tetragonal ZrHfN2O (I4mm, tetragonal), +0.5% [110] uniaxial strain / HSE06 / calculated electronic band gap: 2.58 eV
alpha-diplatinum silicide, ε_biax = +1.2% in the (100) plane / HSE06 / calculated electronic band gap: 0.00 eV
tetragonal Ta2Se (P4/nmm, tetragonal) / r2SCAN / calculated electronic band gap: 0.00 eV [expt.: band gap 0 eV (a metal, no gap)]
ilmenite-type zinc tin trioxide, +1.2% [0001] uniaxial strain / LDA / calculated electronic band gap: 1.55 eV [expt.: unstrained ZnSnO3 (R-3): optical gap 3.7 eV (at an unstated temperature, by optical absorption)]
orthorhombic AlAgTaTi (Pmmm, orthorhombic) / HSE06 / calculated electronic band gap: 0.00 eV
cubic BiCuAg (F-43m, cubic) / HISS / calculated electronic band gap: 0.00 eV
orthorhombic SnAgNi2 (Cmcm, orthorhombic) / HSE06 / calculated electronic band gap: 0.00 eV
tetragonal YSrNO (P4/mmm, tetragonal), at the lattice parameters of CaYNO / HSE06 / calculated electronic band gap: 1.03 eV
tetragonal SnTiHf (I4mm, tetragonal) / PBEsol / calculated electronic band gap: 0.00 eV
orthorhombic Ge3SiO8 (Immm, orthorhombic) / PBEsol+D3(BJ) / calculated electronic band gap: 2.21 eV
rhombohedral Ga7N2P4As (R3m, rhombohedral) / HISS / calculated electronic band gap: 0.00 eV
rhombohedral KClF6 (R-3, rhombohedral), +1.5% [11-20] uniaxial strain / HSE06 / calculated electronic band gap: 4.43 eV
tetragonal tantalum monophosphide (TaP) (I41md, tetragonal), -2.4% [110] uniaxial strain / revTPSS / calculated electronic band gap: 0.00 eV [expt.: unstrained TaP (I41md): band gap 0 eV (metallic, no gap)]
hexagonal SrLiP (P-6m2, hexagonal), ε_biax = +1.2% in the (11-20) plane / HSE06 / calculated electronic band gap: 1.35 eV
tetragonal iridium disulphide (IrS2) (P42/mnm, tetragonal) / WC / calculated electronic band gap: 0.00 eV [expt.: IrS2 (orthorhombic, Pnma): optical gap 0.9 eV (polycrystal, p-type)]
cubic ZnMg7Si4 (P-43m, cubic) / M08-SO / calculated electronic band gap: 1.69 eV
tetragonal HfAlNaO4 (I-4, tetragonal), at the lattice parameters of NaAlVO4 / HSEsol / calculated electronic band gap: 6.04 eV
2H-tungsten(IV) selenide, under 1 GPa / HSE06+D3(BJ) / calculated electronic band gap: 1.41 eV [expt.: WSe2 (P63/mmc): band gap 1.2 eV (n-type)]
tetragonal In2SrBa (P4/mmm, tetragonal) / HSE06 / calculated electronic band gap: 0.00 eV
orthorhombic MgAuCsTe2 (Cmme, orthorhombic), ε_biax = -1.5% in the (010) plane / rSCAN / calculated electronic band gap: 2.49 eV
cubic AlLu (Pm-3m, cubic) / HSE06 / calculated electronic band gap: 0.00 eV
tetragonal KHI2 (I4/mcm, tetragonal) / WC / calculated electronic band gap: 3.73 eV
CdSe (P42/mnm) / r2SCAN0 / calculated electronic band gap: 2.59 eV [expt.: CdSe (phase not stated): band gap 1.7 eV (n-type electrode)]
BaCaBiAsO6 (R3) / HSE06 / calculated electronic band gap: 3.03 eV
monoclinic NbTaLu2Se8 (C2, monoclinic) / HSE06 / calculated electronic band gap: 0.36 eV
trigonal Al10TaW (P312, trigonal) / WC / calculated electronic band gap: 0.00 eV
monoclinic Pd2Te2SeS (Pm, monoclinic) / LDA / calculated electronic band gap: 0.00 eV
rhombohedral RbBrCl2 (R-3m, rhombohedral), at the lattice parameters of CsBrCl2 / HSE06 / calculated electronic band gap: 3.83 eV
orthorhombic antimony(III) oxide fluoride (SbOF) (Pna21, orthorhombic) / revPBE0 / calculated electronic band gap: 5.50 eV
Na2LaO6I (R-3), -1% biaxial strain in the (11-20) plane / HSE06 / calculated electronic band gap: 4.42 eV
BeSe (P42/mnm) / r2SCAN+D3(BJ)-ATM / calculated electronic band gap: 3.29 eV [expt.: BeSe (F-43m): band gap 4.0 eV]
tetragonal Ga5RuSc (P4/mmm, tetragonal) / HISS / calculated electronic band gap: 0.00 eV